| Compound | Symmetry | System | observed | Theory | Remark | Result |
|---|---|---|---|---|---|---|
| Ba$_2$Si$_5$N$_8$ | Pmn2$_1$, #31 | valence-band holes | - | r²SCAN + SOC | - | thermopower at 900 K for a doping level of 1e+18 cm⁻³ 770 μV/K; thermopower at 900 K for a doping level of 1e+19 cm⁻³ 571 μV/K; thermopower at 900 K for a doping level of 1e+20 cm⁻³ 373 μV/K; thermopower at 900 K for a doping level of 1e+21 cm⁻³ 172 μV/K |
| PbFCl-type barium hydride chloride | - | - | - | DFT (r2SCAN) | without LO-TO splitting | top zone-centre optical mode 895 cm⁻¹ |
| BiSiTe3 | R-3 | at 300 K | thermal conductivity 0.84 W/(m K) (single crystal, 320 K, less the electrons' part) | r²SCAN+rVV10 | - | lattice component of thermal conductivity (κ$_l$) 2.1 W/mK; κ$_{lat}$ without phonon-isotope scattering 2.1 W/mK; lattice thermal conductivity of a polycrystal with 100 nm grains 1.3 W/mK; lattice thermal diffusivity α$_L$ 1.8 mm²/s; heat capacity at constant volume (C$_v$) 1.17 MJ/(m³ K); heat-capacity-weighted mean anharmonic linewidth relative to frequency (%) 1.6 |
| Ga$_3$PdSr | Cmcm, #63 | - | - | DFT (r2SCAN) | without LO-TO splitting | top zone-centre optical mode 211 cm⁻¹ |